Benchmark for CaSn2F6 (P-1)

### Volume
| source | value | notes |
|---|---|---|
| r²SCAN+rVV10 | 15.97 Å³/atom | calculated |
| PBE | 18.27 Å³/atom | calculated |
| experiment | 16.73 Å³/atom | diffraction |